With optB88-vdW, we obtain for bcc Li (-4.5% biaxial strain in the (001) plane, other dimensions held) a resistivity times mean free path, ρλ (in the basal plane) of 8.767 10⁻¹⁶ Ω m², a resistivity times mean free path, ρλ (along c) of 8.825 10⁻¹⁶ Ω m², an energy relative to the unstrained cell of 8.542 meV/atom and a mean in-plane stress, positive in tension of -1.498 GPa.
With DFT (PBEsol), we obtain for ScInN2 (No. 115) (-0.5% biaxial strain in the (001) plane) a calculated band gap of 1.22 eV.
Calculations on Ba2N (No. 166) with MACE-MPA-0 (machine-learned potential) yield a volume of 35.9 Å³/atom. Measurements on it find a volume of 35.03 Å³/atom (293 K, diffraction).
With DFT (PBEsol), we obtain for In2AlPSb2 (No. 119) a bulk modulus of 53 GPa.
Calculations on bcc K (-2.4% biaxial strain in the (110) plane) with DFT (PBE) yield a volume of 62.4 Å³/atom. Measurements on unstrained K (Im-3m) find a volume of 72.23 Å³/atom (78 K, diffraction).
With PET-OMAD-S (machine-learned potential), we obtain for RhCu (No. 59) a volume of 12.6 Å³/atom.
Calculations on antifluorite Na2S (Fm-3m) (-1% biaxial strain in the (001) plane) with DFT (PBEsol) yield a bulk modulus of 32 GPa. In the lab, unstrained Na2S (antifluorite, Fm-3m) shows a bulk modulus of 49.4 GPa.
Calculations on Mg2ZnTe3 (No. 119) with LAK yield a volume of 33.2 Å³/atom.
With LAK, we obtain for GeSi3 (No. 115) a volume of 21.2 Å³/atom.
Calculations on KLiI2 (P4/mmm) with HSE06@PBE yield a calculated band gap of 4.34 eV.
Calculations on cubic GaAs (-3% biaxial strain in the (111) plane) with DFT (PBE) yield a volume of 22.6 Å³/atom. When unstrained GaAs (F-43m) is measured, the volume is 22.59 Å³/atom (diffraction).
With optB88-vdW, we obtain for body-centered cubic Rb a calculated band gap of 0.00 eV. Experiment gives it a band gap of 0 eV (a metal, no gap).